Compound  Symmetry  experimental value  Functional  Result
MgZn3Se4  Pmn2_1, no. 31  -  an optimally tuned hybrid (PBE-based)  tuned short-range exact-exchange admixture 36.4 %; WF spread Ω for the orbital used to tune the hybrid 2.56 Å²
Ta2CSe2  P3m1, no. 156  -  r²SCAN+rVV10  D_calc 10.28 g/cm3; energy relative to competing phases -75 meV/atom; crystal binding energy relative to isolated atoms 6.88 eV/atom; DOS(E_F) 0.02 per eV per atom
Sn2P2S6  P2_1/c, no. 14  Sn2P2S6 (monoclinic, second modification): density 3.6 g/cm³  r²SCAN+rVV10  D_calc 3.27 g/cm3; crystal binding energy relative to isolated atoms 3.62 eV/atom
AgBiO3  R-3, no. 148  density 8.18 g/cm³ (ilmenite-type, 296 K, from unit cell, neutron powder diffraction)  r²SCAN  D_calc 8.23 g/cm3; energy relative to competing phases 60 meV/atom; crystal binding energy relative to isolated atoms 3.40 eV/atom; DOS(E_F) 0.15 per eV per atom
Fe6CoGa  P4/mmm  -  r²SCAN  r²SCAN magnetocrystalline anisotropy field 0.3 T; κ (magnetic hardness, r2SCAN) 0.26; theoretical (BH)_max (r²SCAN) 446 kJ/m³; μ_0M (r2SCAN) 2.18 T
Na2(N3)F  C2/c, no. 15  -  r²SCAN  enthalpy of formation -1.06 eV/atom
La4O4Te3  Amm2, no. 38  -  HSE  magnetic moment per atom 0.00 Bohr magnetons per atom
Fe2O3  Cm, no. 8  Fe2O3 (R-3c): optical gap 2.15 eV (roughly, at room temperature, from the reflectance spectrum, on a powder)  PBE+U  computed bandgap 1.48 eV